tetragonal FeThC in P42/mmc, tetragonal by DFT (r2SCAN) => D_calc 9.56 g/cc, E_coh 6.34 eV/atom, D(EF) 0.413 per eV per atom
monoclinic PdTl2As4Se8 in Cm, monoclinic, (010)-oriented surface by r2SCAN+rVV10 => surface energy 0.35 J/m²
HgGa2SiSb4 in I-42m by DFT (r2SCAN) => ΔEf -0.06 eV/atom
tetragonal ZnMgGe2As4 in I-4, tetragonal by r2SCAN+rVV10 => magnetization M 0.00 Bohr magnetons per atom
pyrite-type iron diselenide by DFT (r2SCAN) => cell volume per atom 16.0 Å³/atom [observed: FeSe2 (Pnnm): volume = 16.48 Å³/atom (50 K, diffraction)]
Sc2NbB5 in Cmcm by DFT (r2SCAN) => D_calc 4.73 g/cc, energy relative to competing phases 45 meV per atom, E_coh 6.54 eV/atom, D(EF) 0.20 per eV per atom
triclinic GaInCdGeN4 in P1, triclinic by DFT (r2SCAN) => cell volume per atom 13.2 Å³/atom
rhombohedral Pt2NaS3 in R-3m, rhombohedral by optB86b-vdW => cell volume per atom 20.4 Å³/atom
rhombohedral ordered Sn0.125Ge0.25Si0.625 in R-3m, rhombohedral, temperature: 300 by Boltzmann equation in the hybrid HSE06 => mean phonon Γ/ω (HSE06, 300 K) 0.3 %, coherence (tunnelling) conductivity normalised to total κL at room temperature (HSE06 + BTE) 0.84 %
FeVO4 in Cmcm, double counting: following, bands: pbesol, kelvin: 600, wavelength: 633 by PBEsol+DMFT at 600 K with no U on the anions, paramagnetic, at long wavelengths => zero-frequency electronic refractive index n(0) within DMFT 2.28
K4ZnOS2 in P21/c by hybrid DFT (HSE06) => calculated min. direct gap 3.16 eV, D_calc 2.54 g/cc, energy relative to competing phases 86 meV per atom
hexagonal InNiO3 in P63/mmc, hexagonal by DFT (r2SCAN) => D_calc 6.61 g/cc, energy relative to competing phases 89 meV per atom, E_coh 4.49 eV/atom, D(EF) 0.03 per eV per atom
trigonal IrSc2Ra3O9 in P-3m1, trigonal by hybrid DFT (HSE06) => calculated min. direct gap 1.37 eV
monoclinic titanium dioxide in C2/m, monoclinic by hybrid DFT (HSE06) => calculated min. direct gap 4.69 eV [observed: TiO2 (anatase, I41/amd): smallest direct gap = 3.5 eV]
Cd3ZnS4 in Pmn21 by r2SCAN+rVV10 => shear modulus 19 GPa, Young's modulus 53 GPa
TiVTc2 in Fm-3m by PBEsol with the coupling to phonons => Sommerfeld constant γ 9.72 mJ/(mol K²)
orthorhombic In3Li2NaSe3S3 in I212121, orthorhombic by r2SCAN+rVV10 => ΔEf -1.04 eV/atom
monoclinic Ba2SiSb4 in C2/m, monoclinic by DFT (r2SCAN) => ΔEf -0.69 eV/atom
monoclinic KHI2 in P21/m, monoclinic by r2SCANh => calculated band gap 4.52 eV
monoclinic Al6Au5HgMg11LiO24 in P2/m, monoclinic by an independent-particle absorption spectrum (r2SCAN, shifted to HSE06's gap) => calculated offset of the absorption edge above Eg 0.57 eV, Δn(589 nm) 0.505, refractive index at 589 nm 2.44
orthorhombic Co2Fe19Ta19Zr2Sr8Sb21S8 in Imm2, orthorhombic, gap: HSE06, wavelength: 365, period: 100, width: 30, height: 150 by Meep, on r2SCAN with the gap of HSE06 => extinction ratio of the wire grid at 365 nm 40.7 dB, wire-grid transmittance T at λ = 365 nm 63 %
triclinic In2SbP2F12Cl3 in P1, triclinic by r2SCAN+rVV10 => cell volume per atom 19.7 Å³/atom
tetragonal WCu2Te4 in I-42m, tetragonal by DFT (r2SCAN) => shear modulus 13 GPa, Young's modulus 32 GPa
tetragonal Pt2Na4O in I4/mmm, tetragonal, (101)-oriented surface by DFT (r2SCAN) => vacuum work function 2.46 eV
tetragonal ordered Cd0.5Zn0.5Te in I-42d, tetragonal by r2SCAN+rVV10 => ΔEf -0.52 eV/atom
orthorhombic Ir3AuO8 in Cmmm, orthorhombic by DFT (r2SCAN) => magnetization M 0.00 Bohr magnetons per atom
tetragonal zinc phosphide in P42/nmc, tetragonal, temperature: 300 by Boltzmann equation in PET-MAD, on a structure that the potential relaxed and DFT didn't => relative weight of the Wigner coherence term in κ_lat at room temperature (BTE with an ML interatomic potential) 54.16 %, proportion of heat-carrying phonon scattering due to 4-phonon interactions at room temperature (Peierls-Boltzmann equation, machine-learning force field) 21.5 %, MFP below which phonons contribute 50% of κ_lat at room temperature (ML potential, BTE) 1.4 nm, lattice thermal conductivity along the a axis at room temperature from the Boltzmann transport equation with a machine learning interatomic potential 0.85 W/mK, κL along b at room temperature (BTE, MLIP) 0.85 W/mK, c-axis κ_lat at room temperature from Boltzmann transport with a machine-learned force field 0.64 W/mK
cubic Al2Zr3SiN in Fd-3m, cubic, (110)-oriented surface by DFT (r2SCAN) => surface energy 1.68 J/m²
rhombohedral Ni3MgO7 in R-3, rhombohedral, temperature: 300 by r2SCAN+U => maximum directional κL at room temperature from the r2SCAN+U phonon Boltzmann transport equation 47.41 W/mK, r2SCAN+U BTE mean phonon thermal conductivity at room temperature neglecting phonon-isotope scattering 34.44 W/mK, four-phonon contribution to the total scattering rate of heat-carrying phonons at room temperature (BTE, r2SCAN+U) 3.0 %, mean free path at which the normalized cumulative κph reaches 0.5 at room temperature in r²SCAN+U BTE calculations 162.3 nm, lattice thermal conductivity along the a axis at room temperature from the Boltzmann transport equation with r2SCAN+U 47.41 W/mK, lattice thermal conductivity along the b axis at room temperature (BTE, r2SCAN+U) 47.41 W/mK
In3AlSe4 in P3m1 by Meep, on r2SCAN with the gap of HSE06 => extinction ratio of the wire grid at 248 nm 42.2 dB, wire-grid transmittance T at λ = 248 nm 41 %
Sc4Mg9N3 in R-3m by DFT (r2SCAN) => line resistivity at 8 nm linewidth and 300 K (square cross-section, r2SCAN) 21.1 micro-ohm cm, phonon-limited mass resistivity at room temperature 35.5 μΩ cm g/cm³
orthorhombic Ni4FeGd in Cmmm, orthorhombic, (131)-oriented surface by DFT (r2SCAN) => surface energy 2.03 J/m²